DFT results

r2SCAN run on Sr2CaMn3O9 [Fmm2] finished: magnetization M = 0.60 μB/atom
PBE run on La2MnVO6 [Fm-3m] (remark: not the ground state) finished: DOS near E_F (about ±0.2 eV) = 0.846 states/eV per atom, degree of spin polarisation around E_F = 79.91 %, largest on-site spin moment = 3.405 μ_B
rigid-ion Morse (force field) run on rutile SnO2 [P4_2/mnm], +1.5% uniaxial strain along [001] (remark: without LO-TO splitting) finished: highest phonon wavenumber at q = 0 (without LO–TO splitting) = 855 cm⁻¹; vs measured: unstrained SnO2 (rutile, P42/mnm): highest zone-centre phonon = 782 cm⁻¹ (single crystal, B2g)
PBEsol run on TaMo3CN [Cm] finished: DOS near E_F (about ±0.2 eV) = 0.551 states/eV per atom
PBE run on LiCl [P6_3mc] finished: calculated lowest direct bandgap = 6.054 eV; vs measured: LiCl (Fm-3m): band gap = 9.4 eV
PBE+D3(BJ) run on ordered In0.5Ga0.5Te, sheet (remark: doubtful) finished: IP = 5.33 eV
PBE run on chrysoberyl (BeAl2O4) finished: longest O–neighbour distance in the first coordination sphere = 1.910 angstrom
HSE06@PBE run on delta-GaSe [P6_3mc], +1.2% biaxial strain in the (0001) plane finished: calculated lowest direct bandgap = 1.245 eV; vs measured: GaSe (P63mc): band gap = 3.0 eV (film, 2 layers, 77 K, scanning tunnelling spectroscopy)
PBE run on Co2PtNi2 [R-3m] finished: DOS near E_F (about ±0.2 eV) = 1.197 states/eV per atom, degree of spin polarisation around E_F = -73.18 %, largest on-site spin moment = 1.829 μ_B
PBEsol run on WReS4 [Cm] finished: DOS near E_F (about ±0.2 eV) = 0.453 states/eV per atom
LDA run on Pb2TiSnO6 [Pmm2], +3.38% shear strain between [100] and [001] (remark: doubtful) finished: m_e* = 0.67 m_e
SevenNet-0 (machine-learned potential) run on In3PAsBi [Pm], +0.8% biaxial strain in the (001) plane finished: strain energy = 0.690 meV atom⁻¹, mean in-plane stress (negative in compression) = 0.437 GPa